Rb2PH2 in Cm | r2SCAN | cell volume per atom: 26.8 Å3/atom
orthorhombic dysprosium orthochromite | PBE (remark: 4f moments left out) | net magnetization: 0.00 μ_B/atom
Be2B2O5 in C2/c | r2SCAN | cell volume per atom: 8.2 Å3/atom
(SCl3)(SO3Cl) in P3 | r²SCAN+D4 | ρ: 1.84 g/cm3 | energy above the lowest-energy combination of other phases: 118 meV/atom
Ba2LaSc2NbO9 in P-3m1 | r2SCAN | calculated band-gap energy: 3.44 eV
PbRu2O6 in P-31m | r2SCAN | formation energy from the elements: -1.17 eV per atom
EuBPO5 in P3121 | r2SCAN | cell volume per atom: 11.6 Å3/atom
MnTcBr6 in P-31m | r²SCANh | formation energy from the elements: -0.92 eV per atom
InSiI5 in C2/c | r²SCAN+rVV10 | formation energy from the elements: -0.47 eV per atom
rhenium(V) fluoride in I4/m | r²SCAN+rVV10 | cell volume per atom: 12.9 Å3/atom
La2GaGe2 in Amm2 | LDA | cell volume per atom: 23.3 Å3/atom
dibismuth tritelluride in P-3m1 | r²SCAN+rVV10 | compression modulus: 28 GPa; vs lab value: Bi2Te3 (R-3m): bulk modulus 37.4 GPa (at room temperature)